{"compound": "RbNaCO3", "space_group": "P63/mmc, No. 194", "method": "DFT-r2SCAN", "mass per unit volume [g/cm^3]": 3.36, "cohesive energy (E_coh) [eV/atom]": 4.87}
{"compound": "indium monosulfide (InS)", "space_group": "C2/c, No. 15", "method": "DFT-PBE", "ΔHf [eV/atom]": -0.5, "lab value": "InS (Pnnm): formation enthalpy -0.7157 eV/atom (298.15 K)"}
{"compound": "TiSb", "space_group": "P213", "method": "DFT-PBEsol", "ΔHf [eV/atom]": -0.6, "lab value": "TiSb (P63/mmc): formation enthalpy -126.6 kJ/mol (powder, 298 K, high-temperature direct synthesis calorimetry)"}
{"compound": "BaAl2Sb2O7", "space_group": "R32", "method": "r²SCANh", "atomic volume [Å³ per atom]": 17}
{"compound": "Na2Cr3Si2O8", "space_group": "I4, No. 79", "method": "r²SCAN+U", "magnetic moment per atom [μ_B/atom]": 0.3}
{"compound": "CsCdSbTe2S", "space_group": "Cmc21", "method": "DFT-r2SCAN", "mass per unit volume [g/cm^3]": 5.09, "decomposition energy (negative if stable) [meV atom⁻¹]": 19, "cohesive energy (E_coh) [eV/atom]": 2.65}
{"compound": "rubidium monoxide (Rb2O)", "space_group": "Pnma, No. 62", "method": "an optimally tuned hybrid with spin-orbit coupling", "calculated energy gap [eV]": 4.0}
{"compound": "CuZn2AlPo4", "space_group": "Pmn21, No. 31", "method": "DFT-HSE06", "calculated direct gap Eg^dir [eV]": 0.56}
{"compound": "bismuth cobaltite (BiCoO3)", "space_group": "R-3, No. 148", "method": "r²SCAN+rVV10", "bulk modulus B [GPa]": 51}
{"compound": "TeS7Cl2", "space_group": "Cm, No. 8", "method": "r²SCAN+D4", "magnetic moment per atom [μ_B/atom]": 0.0}
{"compound": "Tl2O3", "space_group": "R-3c", "method": "DFT-r2SCAN", "calculated energy gap [eV]": 0.0, "lab value": "Tl2O3 (Ia-3): band gap 1.4 eV"}
{"compound": "Tl2AlCrF6", "space_group": "I4/mmm", "method": "r²SCANh", "atomic volume [Å³ per atom]": 15}
{"compound": "CsKGe2I6", "space_group": "Fm-3m, No. 225", "system": "ISPIN = 1", "method": "DFT-r2SCAN", "atomic volume [Å³ per atom]": 41}
{"compound": "yttrium fluorosulfide (YSF)", "space_group": "R-3m, No. 166", "method": "DFT-PBE", "magnetic moment per atom [μ_B/atom]": 0.0}
{"compound": "La3HgN", "space_group": "Imma, No. 74", "method": "DFT-r2SCAN", "atomic volume [Å³ per atom]": 27}
{"compound": "reidite (zirconium silicate)", "method": "DFT-PBE", "ΔHf [eV/atom]": -3.0, "lab value": "ZrSiO4 (phase not stated): formation enthalpy -2033.4 kJ/mol (298 K)"}